When CsLaW2O8 (space group I-4) is calculated with DD-r2SCANH with spin-orbit coupling, the calculated band gap is 6.5 eV.

When RbZn(NO2)3 (space group R3) is calculated with r2SCAN, the calculated band gap is 2.7 eV.

When LaMgAsI₂ (space group P3m1) is calculated with G0W0 with spin-orbit coupling, the calculated band gap is 2.8 eV.

We ran HSE06 on KCuBeSiSe₄ (space group Ama2) and found that its calculated band gap is 2.2 eV.

We ran r2SCAN+rVV10 on AgSbI₄ (space group Cmcm) and found that its calculated band gap is 1.2 eV.

When Be₂ThSe₄ (space group Cccm) is calculated with HSE06, the calculated band gap is 1.9 eV.

When chalcopyrite CdGeAs2 (space group I-42d) is calculated with r2SCAN+D4, the calculated band gap is 0.2 eV. When it is measured, the band gap is 0.57 eV.

We ran r2SCAN+rVV10 on Li₃PbSb₃Te₇ (space group R3) and found that its calculated band gap is 0.7 eV.